Calculated properties

Crystal, Symmetry, Case, Method, Remark, Result, lab value
Cr1 Mn5, "Cmmm, no. 65", -, SevenNet-0 (machine-learned potential), -, ΔEf 0.01 eV atom⁻¹, -
Ge2 Mg1 Pt4 Sc1, "Amm2, no. 38", -, r²SCAN, -, electronic DOS in a window of about ±0.2 eV centered on the Fermi energy 0.306 states/eV per atom, -
B1 Cu1 Rh2 Sc1, "P4/mmm, no. 123", -, PET-OMat-S (machine-learned potential), -, G_VRH 50.43 GPa; Hill-averaged Young's modulus 137.6 GPa; elastic constant C11 336.4 GPa; elastic constant C12 124.3 GPa; elastic constant C13 75.80 GPa; elastic constant C33 306.5 GPa, -
Ti2MoPt, P4/mmm, -, MS1, -, ΔEf -0.67 eV atom⁻¹, -
As1 B2 K1 O6, "R-3, no. 148", -, r²SCAN, -, G_VRH 48.66 GPa; Hill-averaged Young's modulus 120.7 GPa; elastic constant C11 255.3 GPa; elastic constant C12 38.36 GPa; elastic constant C13 40.03 GPa, -
W, -, -1.5% uniaxial strain along [111], GGA-PBEsol, -, atomic volume 15.6 A^3/atom, unstrained W (Im-3m): volume = 15.85 Å³/atom (diffraction)
Cd1 Cu2 Ge1 Te4, "I-4, no. 82", -3% biaxial strain in the (001) plane, HSEsol, -, calculated Eg 0.34 eV, -
Bi2 Mg7, "P-31m, no. 162", -, LDA, doubtful, electronic DOS in a window of about ±0.2 eV centered on the Fermi energy 0.424 states/eV per atom, -
Cd1 O6 Sn5, -, "2D sheet, +0.8% biaxial strain in its plane", WC, doubtful, ionization potential 4.67 eV, -
C1 In2 S1, "I-42d, no. 122", +1.5% uniaxial strain along [110], HSE, -, ⟨ε⊥⟩ -0.456 %, -
ordered Ba0.5Ca0.5Mn2As2, "Pm, no. 6", -, r²SCAN, -, electronic DOS in a window of about ±0.2 eV centered on the Fermi energy 0.519 states/eV per atom; largest atomic spin magnetic moment 3.681 μB, -
LiLuS2, R-3m, -4.5% biaxial strain in the (0001) plane, SCAN, -, me* 0.41 m_0, -
TiS2, P63/mmc, -, vdW-DF2, doubtful: the gap is so narrow that the bands may be crossed or inverted, calculated minimum direct energy gap 0.733 eV, -
Al3 As3 Ga3 P1 Sb2, "Cm, no. 8", -3% uniaxial strain along [100], PET-MAD-S 1.6+D3(BJ) (machine-learned potential), -, energy relative to the unstrained structure 6.989 meV per atom; applied uniaxial stress (σ > 0 for tension) -3.070 GPa, -
Ir1 Mn1 Ru1 Ti1, "P42/mmc, no. 131", -, HSE, -, magnetic moment 1.03 μB per atom, -
Na2ScBiSe2S2, P2/m, +1.5% biaxial strain in the (001) plane, HSE, -, energy at which optical absorption first reaches 10 per micrometre 3.214 eV; spectral reflectance at 589 nm 23.12 %; optical constant n at 589 nm 2.852; imaginary refractive index (589 nm) 0.000; optical constant n at 193 nm 1.450; imaginary refractive index (193 nm) 2.090, -
Ga2Al2N3P, R3m, +0.5% biaxial strain in the (0001) plane, SG4, -, calculated Eg 0.00 eV, -
Co1 Fe1 Si1 Ti1, "F-43m, no. 216", -, GGA-PBEsol, -, magnetic moment 0.25 μB per atom, saturation moment per atom = 0.3108 μB (magnetometry)
S1 Se2 Sn1 Zn2, "Imm2, no. 44", -, optB88-vdW, -, atomic volume 21.3 A^3/atom, -
TaNbV2Se6, R3, -, GGA-PBEsol, -, ρ_calc 7.237 g/cm³; average nearest-neighbor distance 2.518 Å; unit-cell edge length a 6.196 Å; c lattice constant 17.59 Å; average distance from the Se site to its 4 nearest neighbors 2.549 Å, -
Bi1 Sc1 Te3, "R3m, no. 160", -, r²SCAN, -, ρ_calc 6.383 g/cm³; average nearest-neighbor distance 2.982 Å; unit-cell edge length a 4.275 Å; c lattice constant 31.39 Å; average distance from the Sc site to its 6 nearest neighbors 3.019 Å, -
Ca5 Ga2 P4, "Cmce, no. 64", at 2 GPa, r²SCAN, -, unit-cell edge length a 5.565 Å; b lattice parameter 12.70 Å; c lattice constant 16.12 Å; ρ_calc 2.703 g/cm³; average nearest-neighbor distance 2.579 Å; minimum first-shell distance around P 2.422 Å, -
Al8 Ni3 Rh3 Ru2, "P4/mmm, no. 123", P4/mmm order with 83% unlike pairs, r2SCAN+rVV10, -, electronic DOS in a window of about ±0.4 eV centered on the Fermi energy 0.353 states/eV per atom; ΔE relative to the P4/mmm ordered structure (50% unlike pairs) 17.34 meV per atom, -
N1 Ti1, "I4/mmm, no. 139", -, r²SCAN, -, ρ_calc 5.394 g/cm³; average nearest-neighbor distance 2.119 Å; unit-cell edge length a 2.998 Å; c lattice constant 4.237 Å; average distance from the Ti site to its 6 nearest neighbors 2.120 Å, "N1 Ti1 (face-centred cubic, Fm-3m): density = 5.4 g/cm³ (298 K)"
Cr1 F6, "R-3, no. 148", at 4 GPa, r2SCAN50, -, calculated Eg 5.97 eV, -
ordered MgZr0.5Ti0.5N2, "P2/m, no. 10", -, PBEsol+SOC, -, calculated minimum direct energy gap 0.499 eV, -
Ge4 Pb5 Si7, "Pm, no. 6", -, GGA-PBEsol, -, ΔEf 0.27 eV atom⁻¹, -
Cr1 Na1 Se2, "P-3m1, no. 164", at 1.5 GPa, GGA-PBEsol, -, atomic volume 19.7 A^3/atom, "Cr1 Na1 Se2 (R-3m) at ambient pressure: volume = 20.34 Å³/atom (4 K, diffraction)"
Er1 Nb1 O6 Pb2, "Fm-3m, no. 225", -, r2SCAN+SOC, -, largest atomic spin magnetic moment 2.853 μB; maximum absolute local orbital moment 2.742 μB, -
YInS3, Cmc21, -, r2SCAN+D3(BJ), -, me* 0.45 m_0, -
Mg4SSe3, Amm2, "+3.6% biaxial strain in the (001) plane, other dimensions held", GGA-PBEsol, -, harmonic average of the effective mass of holes over crystal directions 0.577 m_0; energy relative to the unstrained structure 19.98 meV per atom; ⟨σ∥⟩ (tension positive) 3.325 GPa, -
Br4 Hg1 Pb1 Tl2, "C2/m, no. 12", -1% biaxial strain in the (100) plane, GGA-PBEsol, -, calculated minimum direct energy gap 1.863 eV, -